Calculated properties

Task: estimate the vdW-DF-cx result for cubic Ga1 Ru3 (space group Fm-3m, No. 225).
Answer: total magnetic moment per atom 0.33 μ_B/atom

Task: estimate the HISS+SOC result for triclinic Ga1 Ge1 In2 Zn2 (space group P1, No. 1) ((001)-plane biaxial strain: +1.6%).
Answer: calculated energy band gap 0.00 eV

Task: estimate the DFT-PBEsol result for ZrCoSi (space group Pnma) (+3% biaxial strain in the (100) plane).
Answer: calculated energy band gap 0.00 eV

Task: estimate the PET-OMAD-S+D3(BJ) (machine-learned potential) result for tetragonal Cd4 S1 Se2 Te1 (space group P-4m2, No. 115) (-0.5% strain applied along the [001] axis).
Answer: strain energy Es 0.050 meV per atom and uniaxial stress (tension positive) -0.112 GPa

Q: What does DFT-r2SCAN give for a sheet of Nb1 Te4 W1 (uniaxially strained in-plane by +1%, normal to a shortest lattice vector)?
A: The cell parameter a is 3.620 angstrom, the unit cell dimension b is 6.336 angstrom, the mean nearest-neighbor separation is 2.748 angstrom, the distance between the outermost atomic planes is 3.763 angstrom, the minimum first-shell distance around Nb is 2.785 angstrom and the distance from Nb to its farthest first-shell neighbor is 2.836 angstrom.

Task: estimate the DFT-HSE06 result for orthorhombic Ag2 Ba1 O3 Se1 Si1 (space group Cmm2, No. 35) (+2% (100) biaxial strain, out-of-plane dimension fixed).
Answer: calculated lowest direct bandgap 1.519 eV, harmonic average of the effective mass of holes over crystal directions 1.105 m_0, strain energy Es 4.684 meV per atom and mean biaxial stress (tension positive) 1.923 GPa

Task: estimate the r2SCAN+D3(BJ) result for C21H12OS2 (space group P2/c).
Answer: atomic volume 10.2 Å³ per atom
As measured, C21H12OS2 (P2/c) has a volume of 10.89 Å³/atom (293 K, diffraction).

Task: estimate the DFT-HSE06 result for Hf2ZrGe2 (space group P4/mbm).
Answer: E_f -0.81 eV atom⁻¹